Calculations on isoferroplatinum (FePt₃) (-1.6% biaxial strain in the (001) plane) with r2SCAN+rVV10 (remark: not the ground state) yield a net magnetic moment μ of 1.17 μ_B/atom. In the lab, unstrained FePt3 (disordered fcc, Fm-3m) shows a saturation moment per atom of 1 μB (disordered by cold working, low temperature). With PET-OMat-S (machine-learned potential), we obtain for L21 GdInPd₂ (+1% biaxial strain in the (001) plane) a volume per atom of 20.2 Å³ per atom. Measurements on unstrained GdInPd2 (Fm-3m) find a volume of 19.27 Å³/atom (diffraction). With HSE06 hybrid DFT, we obtain for AuBaBiSr (space group F4̄3m) a computed E_gap of 0.74 eV. With r2SCAN meta-GGA, we obtain for BrCsO₄ (space group F4̄3m) (remark: doubtful: two programs disagree under PBEsol; without LO-TO splitting) a highest optical phonon frequency at Γ of 864 cm-1. Calculations on WNb2AlC2 (space group P3m1) with HSE06 hybrid DFT (remark: doubtful: it includes the strain energy of another functional's geometry) yield a formation energy of -0.42 eV/atom. Calculations on CoMgMn₃O₈ (space group P6₃mc) with DFT-LDA (remark: not the ground state) yield a largest local spin magnetic moment μ_spin of 2.618 Bohr magnetons. Calculations on BN (space group Fmm2) (-1% biaxial strain in the (010) plane) with DFT-LDA yield a computed minimum direct energy gap of 4.469 eV. In the lab, BN (hexagonal (layered), P63/mmc) shows a smallest direct gap of 6.42 eV (film, 300 K, photocurrent excitation spectroscopy). With r2SCAN meta-GGA, we obtain for AuCuK₂Se₂ (space group C2/m) a lattice constant a of 14.94 angstrom, a b lattice parameter of 4.840 angstrom, a lattice constant c of 5.187 angstrom, a crystal density of 4.400 g/cm³, an average nearest-neighbor distance ⟨dNN⟩ of 2.653 angstrom and a lattice parameter β (conventional cell) of 91.11 degrees. With r2SCAN meta-GGA, we obtain for FH₄K₅ (space group C2/m) a computed minimum direct energy gap of 4.245 eV. Calculations on RhSnSr (space group P4/nmm) (+3% uniaxial strain along [110]) with DFT (PBEsol) (remark: without LO-TO splitting) yield a highest optical phonon frequency at Γ of 190 cm-1. With r2SCAN meta-GGA, we obtain for HLaSe₂ (space group P2₁/m) a static relative permittivity of 11.3. With DFT-LDA, we obtain for P2Te3 (space group C2/m) a volume per atom of 25.5 Å³ per atom. Calculations on OPdRb₂Se (space group Imm2) with TASK yield a computed E_gap of 1.40 eV. Calculations on Ag₂BaLaSb₂ (space group P3̄m1) with HSE06 hybrid DFT yield a computed E_gap of 0.00 eV. Calculations on Cd₂Mg₂SSe₃ (space group P3m1) with DFT (PBEsol) yield an electron band mass of 0.14 mₑ. With r2SCAN meta-GGA, we obtain for AsSbSc₂ (space group R3̄m) (remark: without LO-TO splitting) a highest optical phonon frequency at Γ of 261 cm-1. Calculations on ZrRh5 (space group P2/m) with DFT (PBEsol) yield a volume per atom of 14.5 Å³ per atom. Calculations on BaSr2Y4O9 (space group R3) with HSE06 hybrid DFT (remark: doubtful: it includes the strain energy of another functional's geometry) yield a formation energy referenced to the R3 phases of Sr₃Y₄O₉ and Ba₃Y₄O₉ of 1.772 meV per atom. Calculations on PbSeSnTe (space group P6₃mc) with rVV10 (remark: doubtful: the gap is so narrow that the bands may be crossed or inverted) yield a computed E_gap of 0.13 eV. Calculations on Co₃Ge₂Sn (space group P6/mmm) with DFT (PBEsol) yield a softest optical mode frequency at q = 0 (negative if unstable) of 93.45 cm-1. Calculations on Cd₂S₃SeSn₂ (space group R3m) with r2SCAN meta-GGA yield a computed minimum direct energy gap of 0.500 eV. Calculations on Ba₄OP₂ (space group Cmce) (-0.5% biaxial strain in the (001) plane) with r2SCAN meta-GGA yield a strain energy of 0.303 meV per atom and a mean biaxial stress (tension positive) of -0.305 GPa. Calculations on LaOSe (space group Cmce) with HSE06 hybrid DFT yield a computed E_gap of 1.40 eV. Calculations on MgCdZn2S4 (space group Cm) (+2.4% biaxial strain in the (001) plane) with HISS yield a computed minimum direct energy gap of 3.466 eV. With HSE06 hybrid DFT, we obtain for BaFScSi (space group P4/nmm) (-1.5% biaxial strain in the (100) plane) (remark: doubtful: the k-points may have missed a band edge, or a crossing of bands) a computed E_gap of 1.42 eV. Calculations on Ti2NbV3N6 (space group R3) with r2SCAN+SOC yield a density of states within about 0.4 eV of the Fermi energy of 0.567 states/eV per atom. Calculations on FeTaO4 (space group I-4m2) (-1.2% biaxial strain in the (001) plane) with r2SCAN meta-GGA yield a net magnetic moment μ of 0.00 μ_B/atom. With DFT (PBEsol), we obtain for Cs₂GeHgSe₄ (space group I4̄2m) (-2.4% uniaxial strain along [110]) a static relative permittivity of 10.0. Calculations on Sr2STe (space group P4/mmm) (on the lattice of Ba2STe) with HSE06 hybrid DFT yield a computed minimum direct energy gap of 3.073 eV. With PET-OMAD-S (machine-learned potential), we obtain for Si₅Sn (space group I4̄m2) (+3.6% uniaxial strain along [110], other dimensions held) a strain energy of 10.07 meV per atom and a uniaxial stress (tension positive) of 4.016 GPa. With HSE12s, we obtain for TlAsTe2 (space group R3m) a computed minimum direct energy gap of 0.674 eV. With PBE0-1/3, we obtain for CsNdO2 (space group R-3m) (at 2 GPa) a net magnetic moment μ of 0.75 μ_B/atom.